First-principles data

compound  symmetry  case  method  remark  theoretical band gap E_g [eV]  experiment
In₃Al₂P₃As₂  Cm  -  DFT-HSE06  -  1.8  -
rhombohedral barium titanate  R3m  -  DFT-HSE06  -  3.8  BaTiO3 (perovskite, P4mm): band gap 3.3 eV (approximate)
γ-manganese sulfide  P6₃mc  at 0.5 GPa  DFT-PBEsol  not the ground state  0.0  -
RbCuSe  P63/mmc  -  DFT-PBEsol  -  0.2  -
MnFeGe  Pmmn  +1.6% biaxial strain in the (001) plane  DFT-HSE06  -  0.0  -
Sr₂Au₁₀AlGa  P4̄m2  -  DFT-PBEsol  -  0.0  -
C22H32S4  P-1  -  r2SCAN+D3(BJ)-ATM  -  1.8  -
MgLa₂VO₆  R3̄  -  DFT-PBEsol  -  0.0  -
lonsdaleite silicon  -  +2.25% shear strain between [0001] and [1-100]  DFT-PBEsol  -  0.3  unstrained Si (4-layer polytype, P63/mmc): band gap 1.2 eV (optical transmission)
Sc₄InSeS₂  P2/m  -  DFT-HSE06  -  0.0  -
TiPt₂SSe₅  Cm  -  rev-vdW-DF2  doubtful: the gap is so narrow that the bands may be crossed or inverted  0.0  -
SnPt₂S₂Se₄  P3m1  +2.4% uniaxial strain along [1-100]  HSE06+D3(BJ)  -  0.0  -
Ca₃Sc₂O₆  I4/mmm  on the lattice of Sr3Sc2O6  mBJ  -  4.5  -
PbMg₂ZnTe₄  Pmm2  on the lattice of HgMg2ZnTe4  DFT-HSE06  -  1.3  -
Ge₉Si  I4̄  -  DFT-HSE06  -  0.9  -
NaBeAs  P4/nmm  -  DFT-HSE06  -  2.0  -
C20H28S4  P-1  -  DD-PBE0  -  3.7  -
Ca2MgNi4Al3  P-4m2  +1.6% uniaxial strain along [001], other dimensions held  SCAN  -  0.0  -
BaZrSn2O7  C2  -  DFT-r2SCAN  -  2.9  -
CrPt₉Cu₂  P4/mmm  -  HISS  -  0.0  -
C12H10Br2ZnN2O4  P-1  -  HSE06+D3  -  3.0  -
barium aluminum niobate  Fm3̄m  +2% biaxial strain in the (111) plane, other dimensions held  DFT-HSE06  -  4.5  -
α-quartz GeO2  P3121  -3% uniaxial strain along [0001], other dimensions held  DD-r2SCANH  -  7.4  unstrained GeO2 (hexagonal, quartz type, P3121): band gap 6.6 eV
SrPdS₂O  Cmcm  on the lattice of SrNiS2O  DFT-HSE06  -  0.0  -